Compound; Symmetry; System; lab value; Method; Remark; Result
AgNi4; No. 71; -; -; r2SCAN+rVV10; -; magnetic moment per atom 0.55 μ_B/atom
MoPtZr2; No. 225; -; -; LDA; -; ΔHf -0.59 eV/atom
AuPd; No. 141; using the AuCu cell parameters; -; r²SCAN; -; softest optical mode frequency at q = 0 (negative if unstable) 125.5 cm^-1
H2KN; No. 11; -; -; AFQMC; -; E_coh 3.014 eV/atom
AuS2Sc; No. 166; -; -; HSE06; -; electron band mass 0.56 m_e
VW3; No. 71; using the TaW3 cell parameters; -; r²SCAN; -; "total EPC strength λ 0.180; electron MFP at 300 K 20.11 nm"
AsZr3; No. 223; -; -; PBEsol; -; bulk modulus 115 GPa
AgHgMg2Zn2; No. 12; -; -; PET-OMat-S (machine-learned potential); -; average volume per atom 18.9 A^3/atom
ScZrRuPt; F-43m; +2% biaxial strain in the (001) plane; -; PET-OMat-S (machine-learned potential); -; softest optical mode frequency at q = 0 (negative if unstable) 97.14 cm^-1
BaBrO6RbSr; No. 160; -; -; PBEsol; doubtful; low-frequency dielectric constant 10.9
CaCl2 (calcium dichloride); No. 225; -; CaCl2 (Pnnm): volume 28.09 Å³/atom (diffraction); PET-OMAD-S (machine-learned potential); -; average volume per atom 24.2 A^3/atom
Mo2NiPt; No. 47; -; -; r²SCAN; -; average volume per atom 14.2 A^3/atom